DFT results

With r²SCAN, we obtain for a (001) film of As1 Cu1 S1 (approx. thickness 11 Å, Bi instead of the outermost As) a mean density of states in a window of roughly ±0.2 eV centred on EF of 0.362 states/eV per atom.
With optB88-vdW, we obtain for a neutral In vacancy (site 1 of 2) in ScIn2AlO6 [R3] (40-atom cell, from the pure elements) (remark: doubtful: it includes the strain energy of another functional's geometry) an E_form of 8.00 eV.
Calculations on Mn substituting for Ti (Mn(Ti)) (next to 4 Mo and 6 Si) in Mo1 Nb1 Si4 Ti2 [Pmm2] (1 of 8 replaced) with r2SCAN+rVV10 yield a mean density of states in a window of roughly ±0.4 eV centred on EF of 0.479 states/eV per atom, a spin polarization ratio near the Fermi energy of 0.52 %, a net spin magnetic moment per cell of 2.416 Bohr magnetons and a largest single-site spin moment (m_max) of 2.802 Bohr magnetons.
Calculations on Se substituting for As (Se(As)) (site 3 of 3) in ordered GaAs0.5Sb0.5 [P3m1] (1 of 9 replaced) with GGA-PBEsol yield an a-axis length of 4.179 angstrom, a unit-cell edge length c of 20.49 angstrom, a ⟨dNN⟩ (dopant site, 4-fold coordination) of 2.611 angstrom and a relative change in mean atomic volume of 0.869 %.
With GGA-PBEsol, we obtain for the (001) facet of titania(B) (18.8 Å thick film) an ionization potential (IP) of 6.96 eV. As measured, TiO2 (P42/mnm) has an ionisation energy of 7.57 eV (single crystal, (001) face, UPS work function plus XPS valence-band edge).
With TPSS, we obtain for Ag substituting for Mg (next to 10 Mg and 2 Sn) in Mg6SnAs [Amm2] (8.33% Ag) a mean density of states in a window of roughly ±0.4 eV centred on EF of 0.353 states/eV per atom.
With r²SCAN, we obtain for kappa-Fe3AlC [Pm-3m] (remark: doubtful) a polycrystalline longitudinal sound velocity of 6.829 km s⁻¹, a transverse acoustic velocity vT in polycrystalline form of 3.764 km s⁻¹ and a Debye temperature (elastic) of 563.2 K.
Calculations on the (100) surface of BiInO3 [Pnma] (9.1 Å film) with GGA-PBE yield an ionization potential (IP) of 5.77 eV.
Calculations on the (110) surface of zinc-blende TiC [F-43m] (14.9 Å film) with LAK yield a calculated E_gap of 0.47 eV.
Calculations on S substituting for Se (S(Se)) (site 2 of 3) in ordered GaTe0.25Se0.75 [P3m1] (1 of 12 replaced) with PBEsol+D3(BJ) (remark: doubtful: it includes the strain energy of another functional's geometry) yield a substitution energy of -0.33 eV.
With GGA-PBE, we obtain for Co substituting for Ag (Co(Ag)) (site 3 of 5) in Ag8 Se6 Sn1 [Pmn2_1] (1 of 16 replaced) an a-axis length of 8.062 angstrom, a b-axis lattice constant of 7.849 angstrom, a unit-cell edge length c of 11.17 angstrom, a ⟨dNN⟩ (dopant site, 2-fold coordination) of 2.415 angstrom and a relative change in mean atomic volume of -2.046 %.
With HSE, we obtain for a sheet of In3GaS4 a calculated E_gap of 2.89 eV.
With PBE+D3(BJ), we obtain for ordered Ba0.75Sr0.25 (110) [Fm-3m] (13.7 Å thick film) a work function of 2.45 eV.
Calculations on Cd2 Hg1 S2 Te1 (11-20) [P3m1] (8.6 Å thick film) with r²SCAN yield a surface energy per unit area of 0.23 J/m^2.
With HSE06@PBE, we obtain for the (001) surface of alpha-PbO2-type GeO2 [Pbcn] (7.2 Å film) a calculated E_gap of 3.82 eV. In experiments on bulk GeO2 (rutile, P42/mnm), the band gap is 4.68 eV (10 K, optical absorption).
Calculations on the (110) surface of TaAs2 [C2/m] (6.2 Å film) with GGA-PBEsol yield a work function of 4.97 eV.
With GGA-PBEsol, we obtain for Bi1 Zn1 [Pbca] a V/N of 26.1 A^3/atom. As measured, Bi1 Zn1 (P63mc) has a volume of 33.44 Å³/atom (diffraction).
Calculations on a neutral missing La atom (v(La)) in Ca1 La1 Sn1 [P6_3/mmc] (36 atoms per supercell, pure elements as reference) with r²SCAN yield an E_form of 0.42 eV.
Calculations on iron diantimonide (010) [Pnnm] (9.8 Å thick film) with GGA-PBE yield a surface energy per unit area of 0.89 J/m^2.
Calculations on Ge substituting for Si (Ge(Si)) in fluorite-type nickel disilicide (1 of 16 replaced) with GGA-PBEsol yield a mean density of states in a window of roughly ±0.4 eV centred on EF of 0.294 states/eV per atom.
With PBE+D3(BJ), we obtain for a sheet of S4 Se2 Sn3 [Cm] (1 ML) (remark: doubtful) an EA of 5.08 eV.
Calculations on Cr1 H2 O2 [Cmc2_1] with r2SCAN+rVV10 (remark: not the ground state) yield a V/N of 8.9 A^3/atom.
With GGA-PBEsol, we obtain for magnesium metasilicate (001) [C2/m] (22.1 Å thick film) a nearest-neighbor distance averaged over all atoms of 1.701 angstrom, a slab thickness d between the centres of the outermost atoms of 20.97 angstrom and a minimum atomic pair distance r_min of 1.589 angstrom.
Calculations on a (101) film of Fe1 Ni1 (approx. thickness 10 Å, Pt instead of the outermost Fe) with GGA-PBE yield a work function of 5.23 eV.
Calculations on Al3 Cu1 Ni1 [P3m1] with GGA-PBE yield an a-axis length of 4.104 angstrom, a unit-cell edge length c of 4.932 angstrom, a density of 4.690 g/cc, a nearest-neighbor distance averaged over all atoms of 2.446 angstrom and a minimum atomic pair distance r_min of 2.429 angstrom.
Calculations on vaesite (nickel disulfide) with PET-OMat-S (machine-learned potential) yield a V/N of 14.8 A^3/atom. When it is measured, the volume is 15.32 Å³/atom (295 K, diffraction).
With r²SCAN, we obtain for a neutral missing S atom (v(S)) in rock-salt barium sulphide (32-site supercell, μ_S at the S-rich limit) an E_form of 5.04 eV.
Calculations on a neutral missing In atom (v(In)) (site 3 of 3) in In3 O6 Sc1 [R3] (30-atom simulation cell) with GGA-PBE yield a mean outward NN displacement Δr around the defect of 0.235 angstrom and a largest displacement of a host atom of 0.285 angstrom.
Calculations on a sheet of ordered InSe0.5S0.5 [R3m] (thickness of 2 layers) with HSE06@PBE (remark: doubtful) yield an EA of 4.23 eV.
With PBE+D3(BJ), we obtain for F1 Sb1 Se2 Sr1 [P4/nmm] a formation energy per atom of -1.75 eV atom⁻¹.
With PBE0@PBE, we obtain for Zn4SSe2Te [P3m1] a calculated minimum direct band gap of 1.896 eV.
Calculations on Ag2 Mg1 Na5 O4 [P1] (intermediate pair) with GGA-PBEsol yield a shortest Mg···Mg pair distance d_min of 3.573 angstrom.